First-principles data

- Zn2Mg2STe3(010) (Cm), slab thickness = 6.4 Å: GGA-PBEsol ionization potential (IP) 5.5 eV
- InGaP2 (P3m1), (11-20) surface, 4.0 Å film: PBEsol+D3 ionization potential (IP) 5.6 eV
- Fe2SrAs2(101) (I4/mmm), slab thickness = 3.7 Å: GGA-PBEsol ionization potential (IP) 4.5 eV
- Co2SbAsS2(001) (P21), slab thickness = 5.7 Å: GGA-PBE ionization potential (IP) 4.5 eV
- SnSSe (P3m1), two-dimensional structure, 3 monolayers: LDA (remark: doubtful) ionization potential (IP) 6.0 eV
- α-GeSe (Pnma), sheet, 1 layer: LDA ionization potential (IP) 4.7 eV [experimental value: GeSe (orthorhombic (GeS-type, Pnma)): ionisation energy = 5.47 eV (photoemission)]
- AgTcO4 (I41/a), (001) surface, 11.1 Å film: GGA-PBE ionization potential (IP) 6.8 eV
- AlInO3 (P63/mmc), (10-10) surface, 11.4 Å film: GGA-PBE ionization potential (IP) 5.6 eV
- 10H-PbI2 (P3m1), two-dimensional structure, 2 monolayers: r2SCAN+D3(BJ) ionization potential (IP) 6.6 eV
- 2H-SnS2, two-dimensional structure, 2 monolayers: r2SCAN+rVV10 ionization potential (IP) 7.0 eV [experimental value: SnS2 (P-3m1): ionisation energy = 6.44 eV (single crystal, 300 K, slight surface contamination, possible band bending, XPS)]
- CuPt-ordered InGaAs2 (R3m), (11-20) surface, 8.3 Å film: PBE+D3(BJ) ionization potential (IP) 4.9 eV
- HfNBr, two-dimensional structure: GGA-PBEsol ionization potential (IP) 6.1 eV
- Ga2O3, (0001) film, about 9 Å thick, with Lu for the outermost Ga: GGA-PBE (remark: doubtful) ionization potential (IP) 2.9 eV
- B2 KCl(110), slab thickness = 13.6 Å: GGA-PBEsol ionization potential (IP) 5.6 eV [experimental value: KCl (Fm-3m): ionisation energy = 8.6 eV (slow-electron absorption)]
- BiSbSeTe2 (P2/m), two-dimensional structure, 2 monolayers: r2SCAN+D3(BJ) ionization potential (IP) 5.1 eV
- GaInSe2 (P3m1), two-dimensional structure, 1-layer: HSE06@PBE (remark: doubtful) ionization potential (IP) 6.3 eV
- BaH2(010) (Pnma), slab thickness = 6.2 Å: PBE0 ionization potential (IP) 4.5 eV
- SnGe2Te3 (Cm), (010) surface, 4.3 Å film: LDA ionization potential (IP) 4.9 eV
- Zn4S3Se (Cm), (010) surface, 3.8 Å film: LDA ionization potential (IP) 6.3 eV
- MgGeO2 (Pnma), (001) surface, 10.1 Å film: optB88-vdW ionization potential (IP) 5.8 eV
- matlockite PbFCl(100), slab thickness = 10.2 Å: GGA-PBE ionization potential (IP) 6.4 eV
- GaCaGeH(11-20) (P3m1), slab thickness = 6.2 Å: PBE0@PBE ionization potential (IP) 4.6 eV
- AlGaInSb3(100) (Imm2), slab thickness = 11.1 Å: r²SCAN ionization potential (IP) 4.8 eV
- InSb3Se3Te3 (Pm), two-dimensional structure, 2 monolayers: PBE+D3(BJ) (remark: doubtful) ionization potential (IP) 5.1 eV
- SnPb4Se5(100) (I4/mmm), slab thickness = 4.3 Å: GGA-PBE ionization potential (IP) 4.7 eV
- alpha-TiNBr, two-dimensional structure, 2 monolayers: RPBE ionization potential (IP) 6.0 eV
- PtTe2, Bi_Pt in a sheet, site fraction 1/12: GGA-PBEsol ionization potential (IP) 4.8 eV
- Sn3S2Se4 (R3), sheet, 1 layer: GGA-PBE (remark: doubtful) ionization potential (IP) 6.2 eV
- 3C-GaP(110), slab thickness = 7.8 Å: GGA-PBEsol ionization potential (IP) 5.4 eV [experimental value: ionisation energy = 6.01 eV ((110) face)]
- SiSe2, two-dimensional structure: GGA-PBE ionization potential (IP) 5.9 eV
- In3Ga2P3As2 (R3m), (11-20) surface, 6.1 Å film: GGA-PBEsol ionization potential (IP) 5.2 eV
- antifluorite Li2S(110), slab thickness = 6.1 Å: GGA-PBE ionization potential (IP) 5.3 eV